{"compound": "ordered Hf0.5Zr0.5N", "space_group": "P-6m2, #187", "method": "PBEsol", "volume [Å³ per atom]": 11.6}
{"compound": "MgZnHgTe3", "space_group": "Imm2", "system": "-2% biaxial strain in the (001) plane", "method": "r²SCAN", "volume [Å³ per atom]": 32.0}
{"compound": "BaTiO3", "space_group": "Pm, #6", "method": "PBE", "volume [Å³ per atom]": 13.4, "measured": "BaTiO3 (R3m): volume = 12.83 Å³/atom (diffraction)"}
{"compound": "Ni4Cd3Ge3", "space_group": "P2/m", "method": "PBEsol", "volume [Å³ per atom]": 15.3}
{"compound": "GaAlPBi", "space_group": "Ima2, #46", "method": "PBE", "volume [Å³ per atom]": 26.5}
{"compound": "Ca2RuNbO6", "space_group": "P4/mmm, #123", "system": "pressure: 1.5 GPa", "method": "PBE", "volume [Å³ per atom]": 12.5}
{"compound": "Hf3Ta2Se8Te2", "space_group": "P3m1, #156", "system": "pressure: 1 GPa", "method": "r2SCAN+D3(BJ)", "volume [Å³ per atom]": 24.1}
{"compound": "Sc5AlN6", "space_group": "P2/m", "method": "PBEsol", "volume [Å³ per atom]": 10.7}
{"compound": "ordered Hf0.5Zr0.5O2", "space_group": "P21, #4", "method": "PBEsol", "volume [Å³ per atom]": 11.5}
{"compound": "KLaRu2O6", "space_group": "P4/mmm, #123", "system": "+2.4% uniaxial strain parallel to [001]", "method": "PBE", "volume [Å³ per atom]": 12.5}
{"compound": "GeSi2", "space_group": "Imma", "method": "SevenNet-l3i5 (machine-learned potential)", "volume [Å³ per atom]": 21.5}
{"compound": "HfCo6Ge6", "space_group": "P6/mmm, #191", "system": "-2.4% uniaxial strain parallel to [1-100]", "method": "PBE", "volume [Å³ per atom]": 13.1}
{"compound": "Pb2SnTiO6", "space_group": "P4/mmm, #123", "method": "PBE", "volume [Å³ per atom]": 13.2}
{"compound": "InGa2B2As5", "space_group": "I-4m2, #119", "method": "LAK", "volume [Å³ per atom]": 20.7}
{"compound": "Zn2PCl", "space_group": "P-6m2", "method": "r2SCAN+D3(BJ)", "volume [Å³ per atom]": 19.8}
{"compound": "ordered Sc0.6Ga0.4N", "space_group": "I4/mmm, #139", "method": "PBEsol", "volume [Å³ per atom]": 10.6}